Calculations on Ag₃Cu₂Al (space group P3m1, No. 156) with r2SCAN meta-GGA yield a lattice parameter a of 2.833 Å and a lattice parameter c of 13.11 Å.
With rev-vdW-DF2, we obtain for Au₃InGaSb(001) (space group P2₁/m, No. 11) (d_slab = 8.1 Å) a D(E) averaged from about 0.2 eV below to about 0.2 eV above E_F of 0.355 states/eV per atom.
Calculations on Nb-site Ta in NbTe₅ (space group Cmcm, No. 63) (sublattice concentration 1/6) with TM (remark: doubtful: the cells may differ in a second way, such as a distortion that only some of them made, so their differences needn't come from the stated change) yield a D(E) averaged from about 0.4 eV below to about 0.4 eV above E_F of 0.423 states/eV per atom.
With DFT-LDA, we obtain for FeIr₇ (space group I4/mmm, No. 139) a D(E) averaged from about 0.4 eV below to about 0.4 eV above E_F of 0.970 states/eV per atom and a maximum atom-resolved spin moment of 2.576 Bohr magnetons.
With HSE06 hybrid DFT, we obtain for the neutral Pt vacancy (site 1 of 4) in WPt₉Cu₂ (space group P4/mmm, No. 123) (48-atom supercell, referenced to the pure elements) (remark: doubtful: it includes the strain energy of another functional's geometry) a formation energy of 1.48 eV.
With r2SCAN meta-GGA, we obtain for P-site Si in a sheet of P₂WO₈ (sublattice concentration 1/6) (remark: doubtful: the run may have ended in a false, metastable or unconverged electronic or spin state) a theoretical gap between the highest occupied and lowest unoccupied levels of 0.000 eV.
With HSE06 hybrid DFT, we obtain for CeRu₂P₂(100) (space group I4/mmm, No. 139) (d_slab = 4.0 Å) (remark: doubtful: it includes the strain energy of another functional's geometry) a surface energy γ of 1.68 J m-2.
With N12, we obtain for Ta substituting for V in ZrV2B2 (space group I4/mmm) (1 in 10) a D(E) averaged from about 0.4 eV below to about 0.4 eV above E_F of 0.525 states/eV per atom.
Calculations on the neutral Zn vacancy (site 4 of 8) in ordered ZnS₀.₃₇₅Se₀.₃₇₅Te₀.₂₅ (space group P3m1, No. 156) (48-atom supercell, referenced to the pure elements) with GGA-PBEsol yield a formation energy of 2.77 eV.
Calculations on Nb₂Se (space group C2/m, No. 12) with r2SCAN meta-GGA yield a closest atom–atom distance of 2.626 Å.
Calculations on a (101̄0) surface slab of RbVBr₃ (≈13-Å-thick layer) with DFT-LDA yield a vacuum work function of 2.47 eV.
With optB88-vdW, we obtain for delafossite ScAgO2 (space group R-3m) a theoretical E_g of 2.11 eV. In experiments on ScAgO2 (R-3m), the optical gap is 3.8 eV (powder, diffuse reflectance).
With GGA-PBEsol, we obtain for a (10-10) film of Ca2Cu3 (about 11 Å thick, with Eu for the outermost Ca) (remark: doubtful) a D(E) averaged from about 0.2 eV below to about 0.2 eV above E_F of 0.786 states/eV per atom and an electron spin polarization in an energy window around E_F of 20.36 %.
With r2SCAN+rVV10, we obtain for ScCuOS (space group R3̄m, No. 166) a cell volume per atom of 13.5 Å^3/atom.
With HSE06 hybrid DFT, we obtain for a neutral interstitial He atom in NaLuRuH₆ (space group F4̄3m, No. 216) (36-atom supercell, referenced to the pure elements) (remark: doubtful: it includes the strain energy of another functional's geometry) a formation energy of 1.28 eV.
With optB88-vdW, we obtain for TaTi₂C₃(112̄0) (space group P3̄m1, No. 164) (d_slab = 9.2 Å) a vacuum work function of 4.14 eV.